Simulation summary

SrCaPb [Pnma], +3.6% shear strain between [010] and [001]; r²SCANh; theoretical energy gap: 0.94 eV
Ni8VTi [Pmmm, #47]; DFT (PBEsol); theoretical energy gap: 0.00 eV
chalcopyrite magnesium silicon arsenide, (100)-plane biaxial strain: -4.5%; r²SCAN0; theoretical energy gap: 2.32 eV; vs measured: unstrained MgSiAs2 (I-42d): band gap 1.83 eV
Ni5Pt7 [Pmm2, #25], (010)-plane biaxial strain: +2%; rev-vdW-DF2; theoretical energy gap: 0.00 eV
Ir2SbAsS2 [P21], +6.75% shear strain between [100] and [010]; HSE06 hybrid DFT; theoretical energy gap: 1.89 eV
VPbF6 [R-3m, #166]; r2SCAN meta-GGA; theoretical energy gap: 0.63 eV
PdCo2Os4Mn [I4/mmm, #139]; HSEsol (remark: doubtful: it relaxed to a cell whose proportions differ from the given one's by over 8%); theoretical energy gap: 0.00 eV
VFe2Al [Fm-3m], +1% biaxial strain in the (001) plane; SCAN; theoretical energy gap: 0.29 eV